First-principles data

Task: estimate the vdW-DF2 result for a (110) film of Ag3CuAl2 (about 9 Å thick (on the ordered crystal's own axes), with Ir for the outermost Ag).
Answer: work function 4.62 eV

Q: What does PBEsol give for HfZrGa2 in I-4m2, #119?
A: The lowest optical phonon at the zone centre (negative if imaginary) is 61.62 cm⁻¹.

Task: estimate the r2SCAN result for the (10-10) surface plane of Mg3Pt2PdGa3 in P-62m, #189 (18.1 Å thick film).
Answer: surface energy 1.28 J/m²

Q: What does r2SCAN give for HfFe2Ni3 in Imm2, #44?
A: The mean distance from Ni to its 6 nearest neighbours is 2.506 Å.

Task: estimate the PET-MAD-S 1.6 (machine-learned potential) result for BeCuSeTe in Cc.
Answer: bulk modulus 61 GPa

Task: estimate the HSE06 result for the (100) surface plane of LaIrPdGa2 in P4/nmm, #129 (6.4 Å thick film) (remark: doubtful).
Answer: density of states within about 0.2 eV of the Fermi level 0.426 states/eV per atom

Q: What does OFR2 give for Ca2Ni3AgSb4 in P-4m2, #115?
A: The density of states within about 0.4 eV of the Fermi level is 0.485 states/eV per atom.

Q: What does r2SCAN give for the (111) surface plane of Rb2NbCl6 in Fm-3m, #225 (5.7 Å thick film)?
A: The work function is 3.94 eV.

Q: What does HISS give for the (110) surface of K2NiF6 in Fm-3m (8.6 Å film)?
A: The ionization energy is 11.08 eV.

Q: What does r2SCAN give for Rb2KAt3 in P-3m1, #164?
A: The theoretical smallest direct gap is 3.570 eV.

Q: What does PBEsol give for an arsenic substitutional on selenium (As(Se)) in chalcopyrite CuAlSe2 in I-42d, #122 (substitution level 1/16)?
A: The theoretical widest gap near the Fermi level is 0.939 eV and the theoretical gap between filled and empty levels is 0.000 eV.
Measurements on undoped CuAlSe2 (chalcopyrite, I-42d) find a band gap of 2.65 eV (110 K, direct).

Q: What does rev-vdW-DF2 give for a 2D form of CoRe2O8 in P-3m1, #164 (2 monolayers)?
A: The density of states within about 0.2 eV of the Fermi level is 0.462 states/eV per atom, the spin polarisation near the Fermi level is -100 % and the largest spin moment on one atom is 2.559 μB.

Q: What does PBEsol give for a tantalum substitutional on niobium (Ta(Nb)) in α-NbPd3 (substitution level 1/9)?
A: The substitution energy is -0.21 eV.

Q: What does optB88-vdW give for an yttrium substitutional on lanthanum (Y(La)) in LaNi2In in P6_3/mmc, #194 (substitution level 1/8) (remark: doubtful: it includes the strain energy of another functional's geometry)?
A: The substitution energy is -0.15 eV.

Task: estimate the LDA result for Sr2PbS3 in C2/c (remark: doubtful).
Answer: electron effective mass 0.45 electron masses

Q: What does HSE06 give for the (10-10) surface plane of YRhZn in P-62m, #189 (12.2 Å thick film) (remark: doubtful: it includes the strain energy of another functional's geometry)?
A: The surface energy is 1.35 J/m².

Task: estimate the PBEsol result for Zr4Ir4Fe3Co in P2/m, #10.
Answer: formation energy -0.59 eV per atom

Task: estimate the r2SCAN result for Sb substituting for S (site 2 of 2) in Hf2TaS4Se2 in P-3m1 (1 in 16).
Answer: density of states within about 0.4 eV of the Fermi level 0.273 states/eV per atom

Q: What does r2SCAN give for the (100) surface plane of Zr4CoPt in I422, #97 (13.0 Å thick film)?
A: The work function is 2.89 eV.

Task: estimate the EAM (force field) result for ZrTiPd in P4/nmm, #129 (remark: doubtful: it relaxed to a cell whose proportions differ from the given one's by over 8%).
Answer: bulk modulus 132 GPa

Task: estimate the HSE06 result for a cerium substitutional on strontium (Ce(Sr)) in infinite-layer SrCuO2 (substitution level 1/8) (remark: doubtful: it includes the strain energy of another functional's geometry).
Answer: substitution energy -4.05 eV

Q: What does MS1 give for Sc5SiSe2S2 in C2/m, #12 (remark: doubtful: it includes the strain energy of another functional's geometry)?
A: The energy of mixing from Sc5SiSe4 and Sc5SiS4 in the I4/m structure is 9.472 meV/atom.

Q: What does LDA give for a 2D form of AlSCl in P3m1, #156 (2 monolayers) (remark: doubtful)?
A: The electron affinity is 5.86 eV.

Task: estimate the PET-OMat-S (machine-learned potential) result for an antimony substitutional on tellurium (Sb(Te)) in Rb2Cu2HfTe4 in C222, #21 (substitution level 1/16).
Answer: substitution energy 1.52 eV

Task: estimate the r2SCAN result for the (110) surface plane of CoNi5Cu4 in P4/mmm, #123 (7.0 Å thick film).
Answer: work function 4.76 eV

Task: estimate the HISS result for Te substituting for Al (4-fold site) in sillimanite (Al2SiO5) in Pnma (1 in 16) (remark: doubtful: the cell isn't fully relaxed).
Answer: theoretical widest gap near the Fermi level 2.726 eV, theoretical gap between filled and empty levels 2.578 eV, net spin moment of the cell 1 μB and largest spin moment on one atom 0.174 μB
Experiment gives undoped Al2SiO5 (Pnma) a band gap of 9.1 eV (single crystal, XPS valence edge plus core-level electron energy loss onset).

Q: What does PBEsol give for the (11-20) surface plane of RhCo3Ni2 in P3m1, #156 (3.8 Å thick film)?
A: The mean distance to the nearest neighbour is 2.329 Å, the distance between the film's outermost nuclei is 2.573 Å and the shortest distance between two atoms is 2.245 Å.

Task: estimate the mTASK result for AuAlS2 in C2/c, #15.
Answer: theoretical band gap 2.02 eV

Task: estimate the r2SCAN result for the (100) surface plane of Pd7CuP2 in I4/mmm, #139 (7.8 Å thick film).
Answer: density of states within about 0.2 eV of the Fermi level 0.496 states/eV per atom

Q: What does r2SCAN give for an iron substitutional on manganese (Fe(Mn)) in a sheet of Mn2CoO6 (substitution level 1/8)?
A: The substitution energy is 1.93 eV.

Task: estimate the r2SCAN+rVV10 result for the (010) surface plane of Ba2Cu3O5 in Immm, #71 (5.9 Å thick film).
Answer: surface energy 1.09 J/m²

Task: estimate the r2SCAN+D3(BJ) result for a magnesium substitutional on silver (Mg(Ag)) in CaAgSeCl in R-3m, #166 (substitution level 1/8).
Answer: lattice constant a 4.249 Å, lattice constant c 37.21 Å, mean distance from the doped site to its 7 nearest neighbours 2.817 Å and change in volume per atom 0.323 %